crystal & symmetry & system & method & remark & result & measured \\
\hline
InSb & P$\bar{6}$m2 & - & rSCAN & - & DOS within ~0.2 eV of E$_F$ 0.495 states/eV per atom & - \\
Ag$_3$CuNi$_2$Sn$_2$ & P$\bar{4}$m2 & +1.6% strain along [100], no Poisson relaxation & r²SCAN & - & DOS within ~0.2 eV of E$_F$ 0.426 states/eV per atom & - \\
fcc Fe & Fm-3m & - & r²SCAN & not the ground state & DOS within ~0.2 eV of E$_F$ 0.812 states/eV per atom; mean Fermi velocity ⟨v$_F$⟩ 4.338 10⁵ m/s; spin polarization ratio near the Fermi energy -68.42 %; largest local magnetic moment (spin contribution) 2.846 μ_B & ordered moment = 0.7 μB (γ, for Fe, neutron diffraction) \\
NbSi$_4$Ti & I4/mmm & lattice parameters set to ScNbSi$_4$ values & GGA-PBE & - & DOS within ~0.2 eV of E$_F$ 0.801 states/eV per atom & - \\
2H-BaCoO$_3$ & - & +2% equibiaxial strain in (0001) & PBE+rVV10L & - & DOS within ~0.2 eV of E$_F$ 0.475 states/eV per atom; spin polarization ratio near the Fermi energy -96.98 %; largest local magnetic moment (spin contribution) 0.775 μ_B & unstrained BaCoO3 (hexagonal, chains of face-sharing CoO6 octahedra, P63/mmc): ordered moment = 0.53 μB (for Co, neutron powder diffraction) \\
NbMoRu6 & P4/mmm & +3% biaxial strain in the (001) plane, other dimensions held & rev-vdW-DF2 & - & DOS within ~0.2 eV of E$_F$ 1.151 states/eV per atom; strain energy E$_s$ 48.54 meV/atom; mean in-plane stress (negative in compression) 16.87 GPa & - \\
InNTiZr & P$\bar{6}$m2 & -2.25% equibiaxial strain in (0001) & rSCAN & - & DOS within ~0.2 eV of E$_F$ 0.441 states/eV per atom & - \\
eta-Hf$_3$N$_2$ & - & +2% equibiaxial strain in (0001) & r²SCAN & - & DOS within ~0.2 eV of E$_F$ 0.247 states/eV per atom; strain energy E$_s$ 15.04 meV/atom; mean in-plane stress (negative in compression) 8.610 GPa & - \\
La$_2$NiO$_6$Sc & P4/mmm & - & GGA-PBEsol & doubtful & DOS within ~0.2 eV of E$_F$ 0.085 states/eV per atom; spin polarization ratio near the Fermi energy -0.44 %; largest local magnetic moment (spin contribution) 0.199 μ_B & - \\
rock-salt HfN & Fm$\bar{3}$m & - & TPSS & - & DOS within ~0.2 eV of E$_F$ 0.302 states/eV per atom; mean Fermi velocity ⟨v$_F$⟩ 10.93 10⁵ m/s & - \\
AgAu$_2$CuSn$_2$ & Immm & +1.5% strain along [001], no Poisson relaxation & PBE+D3(BJ) & - & DOS within ~0.2 eV of E$_F$ 0.346 states/eV per atom & - \\
As$_2$Ru$_2$Sr & I4/mmm & uniaxial strain ε = -2% along [100] & WC & - & DOS within ~0.2 eV of E$_F$ 0.366 states/eV per atom & - \\
Al$_3$Au$_2$Ga & Pmmm & under an applied pressure of 9 GPa & PW91 & - & DOS within ~0.2 eV of E$_F$ 0.371 states/eV per atom & - \\
C$_5$NbSi$_4$ & I$\bar{4}$m2 & +1% strain along [001], no Poisson relaxation & BLYP & - & DOS within ~0.2 eV of E$_F$ 0.352 states/eV per atom & - \\
CuSSeV & Pmm2 & +0.5% equibiaxial strain in (001) & GGA-PBEsol & - & DOS within ~0.2 eV of E$_F$ 0.408 states/eV per atom; mean Fermi velocity ⟨v$_F$⟩ 2.548 10⁵ m/s; spin polarization ratio near the Fermi energy 99.79 %; largest local magnetic moment (spin contribution) 1.821 μ_B; strain energy E$_s$ 0.200 meV/atom; mean in-plane stress (negative in compression) 0.364 GPa & - \\
LiPdPt$_6$ & P4/mmm & uniaxial strain ε = -3% along [001] & PW91 & - & DOS within ~0.2 eV of E$_F$ 1.042 states/eV per atom & - \\